First-principles data

Q: What does HSE06 give for RbNaNb2O6 in No. 146?
A: The calculated minimum vertical gap between the valence and conduction bands is 3.76 eV.

Q: What does HSE06 give for LiNb3O8 in P-62m?
A: The calculated minimum vertical gap between the valence and conduction bands is 3.71 eV, the ρ_calc is 5.24 g/cm^3 and the decomposition energy (negative if stable) is 76 meV/atom.
As measured, LiNb3O8 (P21/c) has a band gap of 3.71 eV (powder, diffuse reflectance).

Q: What does r2SCAN+rVV10 give for NbNiIn in F-43m?
A: The calculated minimum vertical gap between the valence and conduction bands is 0.25 eV.

Task: estimate the HSE06 result for LiInTe2 in R-3m.
Answer: calculated minimum vertical gap between the valence and conduction bands 0.55 eV
In the lab, LiInTe2 (chalcopyrite, I-42d) shows a band gap of 1.46 eV.

Task: estimate the HSE06 result for Pb2CdWO6 in R3.
Answer: calculated minimum vertical gap between the valence and conduction bands 3.72 eV

Task: estimate the r2SCAN+rVV10 result for BaPb4S5 in No. 87.
Answer: calculated minimum vertical gap between the valence and conduction bands 1.52 eV

Q: What does r2SCAN+rVV10 give for α-mercury(II) sulfide?
A: The calculated minimum vertical gap between the valence and conduction bands is 1.68 eV.
Experiment gives HgS (P3121) a band gap of 2.27 eV (roughly, an optical gap, at an unstated temperature).

Q: What does HSE06 give for K2Lu2SnO6 in No. 63?
A: The calculated minimum vertical gap between the valence and conduction bands is 4.90 eV.

Task: estimate the HSE06 result for YP2O6F in No. 24.
Answer: calculated minimum vertical gap between the valence and conduction bands 7.41 eV

Task: estimate the PBE0 result for LiTaOF4 in No. 44.
Answer: calculated minimum vertical gap between the valence and conduction bands 7.19 eV and ρ_calc 4.71 g/cm^3

Task: estimate the HSE06 result for MgTiN2 in No. 187.
Answer: calculated minimum vertical gap between the valence and conduction bands 1.30 eV

Q: What does HSE06+D3 give for NaInS2 in No. 166?
A: The calculated minimum vertical gap between the valence and conduction bands is 3.13 eV, the ρ_calc is 4.23 g/cm^3 and the decomposition energy (negative if stable) is -86 meV/atom.

Task: estimate the vdW-DF-cx result for BaZnSnS4 in No. 82.
Answer: calculated minimum vertical gap between the valence and conduction bands 2.37 eV
Experiment gives BaZnSnS4 (orthorhombic, Fdd2) a band gap of 3.25 eV.

Q: What does PBE0 give for K2NbO3(OH) in No. 8?
A: The calculated minimum vertical gap between the valence and conduction bands is 5.19 eV and the ρ_calc is 3.56 g/cm^3.

Q: What does HSE06 give for CaGe2As2S2 in No. 164?
A: The calculated minimum vertical gap between the valence and conduction bands is 1.32 eV.

Task: estimate the HSE06 result for Ag2Cd5In4Se12 in No. 4.
Answer: calculated minimum vertical gap between the valence and conduction bands 1.45 eV